We ran PBEsol on TiAgZn6 in P4/mmm, No. 123 and found that its volume per atom is 14.4 Å³/atom.

When Ni is calculated with r2SCAN+rVV10, the volume per atom is 10.4 Å³/atom. In the lab, Ni (Fm-3m) shows a volume of 10.94 Å³/atom (293 K, diffraction).

When CuFe2Si in Fm-3m is calculated with LDA, the volume per atom is 10.4 Å³/atom.

We ran PBEsol on Pb2SnS3 in Immm, No. 71 and found that its volume per atom is 25.0 Å³/atom.

We ran PBEsol on ordered TiSi0.5Ge0.5 in Pmmm, No. 47 and found that its volume per atom is 14.9 Å³/atom.

We ran PBEsol on Y4O3 in I4/mmm and found that its volume per atom is 15.8 Å³/atom.

When Ru3Cu2Si5 in R-3m, No. 166 is calculated with r2SCAN, the volume per atom is 12.5 Å³/atom.

We ran PET-OMat-S (machine-learned potential) on FeCdGa5 in Ama2, No. 40 and found that its volume per atom is 16.8 Å³/atom.